First-principles data

1. trigonal Pt1 Se1 Te1 (space group P3m1, #156), uniaxially strained by +2.4% along [11-20]: PW91 cell volume per atom 23.4 Å^3/atom
2. hexagonal Mo3 S8 W1 (space group P-6m2, #187): PBE (remark: doubtful: it includes the strain energy of another functional's geometry) formation energy per atom -0.90 eV per atom
3. monoclinic Cd2 Mg1 O6 Zn3 (space group Cm, #8), under biaxial strain of +2% in the (100) plane, other dimensions fixed: SevenNet-l3i5 (machine-learned potential) strain energy E_s 8.120 meV/atom, mean biaxial stress (tension positive) 4.537 GPa
4. PbCdSeTe (space group R3m): PET-OMat-S (machine-learned potential) formation energy per atom -0.42 eV per atom
5. orthorhombic Hg2 Se2 Sn1 Te1 (space group Imm2, #44): PET-MAD-S 1.6 (machine-learned potential) (remark: without LO-TO splitting) ω_max(Γ) 145 1/cm
6. cubic Ag2 Ni1 Sn1 (space group F-43m, #216), uniaxially strained by -1% along [001]: PBE cell volume per atom 17.1 Å^3/atom
7. hexagonal Au2 Ba1 (space group P6/mmm, #191): PBE ρλ figure of merit for basal-plane transport 20.64 10⁻¹⁶ Ω m², ρ_0λ along c 38.09 10⁻¹⁶ Ω m²
8. rhombohedral Al2 B2 Ba1 O7 (space group R32, #155): r2SCAN cell volume per atom 15.0 Å^3/atom
9. rock-salt AgBr (space group Fm-3m), -0.5% biaxial strain in the (111) plane: AM05 strain energy E_s 0.043 meV/atom, mean biaxial stress (tension positive) -0.077 GPa
10. alpha-NaVO3: LDA calculated smallest valence-to-conduction band gap at the same k-point 3.141 eV; vs experiment: band gap 3.1 eV (powder, 295 K, diffuse reflectance)
11. trigonal Bi1 Ga1 Li2 O4 (space group P-3m1, #164): LDA cell volume per atom 13.5 Å^3/atom
12. monoclinic Au1 Bi2 Mg4 Sb3 (space group Pm, #6), uniaxially strained by -1.2% along [100]: PBE cell volume per atom 30.8 Å^3/atom